Calculated properties

Compound, Symmetry, Theory, Volume per atom [Å3/atom], lab value
Rb₃P₂Cl₉, #164, r2SCAN+rVV10, 26.5, -
barium neodymium titanium oxide Ba₆Nd₂Ti₄O₁₇, #194, r2SCAN, 16.3, volume = 16.05 Å³/atom (diffraction)
potassium calcium niobium oxide K₂CaNb₂O₇, #139, r2SCAN, 14.2, -
Sc3HfIn4, Pmma, r2SCAN, 22.1, -
cesium silver calcium chloride Cs₃AgCa₂Cl₉, #164, r2SCAN+rVV10, 29.7, -
scandium iridium silicide Sc₂IrSi, #11, r2SCAN, 17.9, -
rubidium hexafluoroarsenate(V) (RbAsF₆), #148, r2SCAN, 15.0, -
NbTcSe4, Cm, r2SCAN+rVV10, 21.2, -
YPd₄Ga₂Al intermetallic, #166, r2SCAN, 16.7, -
NbFe₃Ga₂ intermetallic, #12, r2SCAN, 13.4, -
PtAg₅Au₄ intermetallic, #123, r2SCAN, 17.1, -
zirconium iridium gallium silicide Zr₂Ir₄GaSi₃, #115, r2SCAN, 16.0, -
Mg₃Pd₂Au₃ intermetallic, #47, r2SCAN, 16.4, -
platinum aluminum silicide PtAl₄Si, #123, r2SCAN, 17.4, -
V₂Rh₂Pd intermetallic, #127, r2SCAN, 14.2, -
YPtAl4Ge2, R-3m, r2SCAN, 19.5, -